PdPt4Au4 in I4/mmm; r²SCAN; Pt-site V_zz 1.42 ×10²¹ V/m²; quadrupole asymmetry parameter for platinum 0.52
K2NaFeO3 in No. 67; r2SCAN + SOC; local orbital moment on Fe for spin quantisation along the c axis 0.016 μ_B; local orbital moment on Fe for spin quantisation along the a axis 0.016 μ_B
BaPt6B4 in No. 164; r²SCAN; Pt-site V_zz 27.3 ×10²¹ V/m²; quadrupole asymmetry parameter for platinum 0.28
LuFeTeO6 in No. 163; r2SCAN + SOC; local orbital moment on Fe with [1 0 0.06] as the spin quantisation axis 0.014 μ_B; local orbital moment on Fe with [−0.19 0 1] as the spin quantisation axis 0.014 μ_B
La3Rh2 in R-3; r²SCAN; Rh-site V_zz -6.99 ×10²¹ V/m²; quadrupole asymmetry parameter for rhodium 0.77
MnAlO4 in No. 109; HSE; maximum magnitude of the atomic-sphere moment μ(Mn) 2.71 μ_B; maximum magnitude of the atomic-sphere moment μ(O) 0.57 μ_B
Co2PdPtGe2 in P4mm; r²SCAN; Pt-site V_zz -16.3 ×10²¹ V/m²; quadrupole asymmetry parameter for platinum 0.20
film of La(001) on LaScO3(010); r2SCAN+rVV10 with HSE06 band edges; Schottky barrier Φ_n 1.61 eV
FeIrAl2 in Fm-3m; r2SCAN + SOC; magnetocrystalline anisotropy constant 1.02 MJ/m³; magnetic anisotropy energy (MAE) 0.32 meV per magnetic atom
brannerite-type MgV2O6; r²SCAN; electron polaron mass 9.4 m_e
Ti2Ag in No. 139; r2SCANh; heat of formation -0.02 eV atom⁻¹; vs experiment: formation enthalpy -6.901 kJ/mol, or -0.02384 eV/atom (powder, direct synthesis calorimetry)
Fr2NiPo2 in Immm; r2SCAN shifted to the HSE06 gap + SOC; direct contribution to the absorption coefficient at 589 nm 25 per μm; ideal PCE at 0.5 μm absorber thickness (direct transitions only) 20.2 %
Sr4RhTaO8 in No. 65, W at the Ta position; r2SCAN with HSE06 band edges; ZPL (h⁺ capture at q = 0) 2.58 eV; Franck-Condon shift d_FC for capture of a hole by a center of charge 0 0.73 eV; mean phonon energy E_ph for capture of a hole by the 0 charge state 63 meV; Huang–Rhys factor S (lower bound, hole capture, q = 0) 11.6; classical barrier for nonradiative hole capture in charge state 0 1.18 eV; peak emission energy E_em for hole capture at charge 0 (if radiative) 1.85 eV
ZnIn2Se3S in P1; r2SCAN+rVV10; RMS atomic displacement (Se, a axis, 298 K) 0.111 Å; rms displacement u_rms of Se along [010] at T = 298 K 0.110 Å; rms vibrational amplitude of selenium in the c direction at 298 K 0.110 Å; RMS atomic displacement (S, a axis, 298 K) 0.111 Å; rms displacement u_rms of S along [010] at T = 298 K 0.114 Å; rms vibrational amplitude of sulfur in the c direction at 298 K 0.111 Å
SmVO3 in No. 14; r2SCAN+U; C11 346 GPa; C12 121 GPa; C13 130 GPa; C22 293 GPa; C23 165 GPa; C33 288 GPa
NiAlS2 in No. 24; r2SCAN shifted to the HSE06 gap; direct contribution to the absorption coefficient at 589 nm 5.3 per μm